[PET-MAD-S 1.6 (machine-learned potential)] WC-type NbN (P-6m2), +3% uniaxial strain along [1-100]: volume per atom = 11 Å3/atom; vs measured: unstrained NbN (P-6m2): volume 10.44 Å³/atom (diffraction)
[DFT-r2SCAN] monoclinic Ge2Si2TiZr (P2), +0.5% biaxial strain in the (001) plane: volume per atom = 16 Å3/atom
[DFT-PBE] half-Heusler GePtTi (F-43m), +0.8% uniaxial strain along [001]: volume per atom = 18 Å3/atom
[PBE+U] NaLaZrTiO6 (P2/m): volume per atom = 13 Å3/atom
[PET-OMat-S (machine-learned potential)] CdHgZnS3 (P3m1): volume per atom = 24 Å3/atom
[MACE-MPA-0 (machine-learned potential)] rhombohedral Al3O6Sc (R3), -1% biaxial strain in the (0001) plane: volume per atom = 9 Å3/atom
[DFT-PBEsol] orthorhombic AlGaInP3 (Imm2): volume per atom = 22 Å3/atom
[PET-OMat-S (machine-learned potential)] orthorhombic C2GeSi3 (Imm2), -3% biaxial strain in the (001) plane: volume per atom = 13 Å3/atom
[vdW-DF-cx] tetragonal GeMgO2 (P4/nmm): volume per atom = 13 Å3/atom
[DFT-PBE] monoclinic N4TiV2Zr (P2/m), +1.2% biaxial strain in the (001) plane (remark: doubtful): volume per atom = 10 Å3/atom
[PET-MAD-S 1.6 (machine-learned potential)] rhombohedral CSi7 (R3), +0.8% biaxial strain in the (0001) plane: volume per atom = 16 Å3/atom
[EAM (force field)] monoclinic Fe3Ni2Pd (C2/m): volume per atom = 12 Å3/atom
[PET-MAD-S 1.6 (machine-learned potential)] orthorhombic Al3As4In (Amm2): volume per atom = 24 Å3/atom
[MEAM (force field)] tetragonal Co2Fe3Ni (P4/mmm): volume per atom = 12 Å3/atom
[PET-OMAD-S (machine-learned potential)] tetragonal Br6K2PbSn (P4/mmm), at 0.5 GPa: volume per atom = 38 Å3/atom
[DFT-r2SCAN] monoclinic Al4Mg3N8Zn3 (C2), -3% uniaxial strain along [010]: volume per atom = 11 Å3/atom
[CHGNet 0.3.0 (machine-learned potential)] YVO3 (Imma), -2% uniaxial strain along [010]: volume per atom = 12 Å3/atom; vs measured: unstrained YVO3 (Pnma): volume 11.14 Å³/atom (diffraction)
[PET-MAD-S 1.6+D3(BJ) (machine-learned potential)] Ga3AlSbPAs2 (Pm), -1.5% biaxial strain in the (001) plane: volume per atom = 23 Å3/atom
[SevenNet-0 (machine-learned potential)] Cd7SSe2Te4 (Cm), +1.6% biaxial strain in the (001) plane: volume per atom = 33 Å3/atom
[DFT-PBE] monoclinic GeRu4Si3 (P2_1), at 10 GPa: volume per atom = 13 Å3/atom
[DFT (LDA)] cubic AlCdCuSc (F-43m): volume per atom = 16 Å3/atom
[DFT-PBE] hexagonal C2NbV (P-6m2), -3% biaxial strain in the (0001) plane: volume per atom = 10 Å3/atom
[SevenNet-l3i5 (machine-learned potential)] orthorhombic O5Ta2 (Pbam), -1% biaxial strain in the (001) plane: volume per atom = 18 Å3/atom; vs measured: unstrained O5Ta2 (Pmmm): volume 12.73 Å³/atom (diffraction)
[PBE+D3] zincblende AlAs (F-43m), -3% biaxial strain in the (001) plane: volume per atom = 23 Å3/atom; vs measured: unstrained AlAs (F-43m): volume 22.67 Å³/atom (diffraction)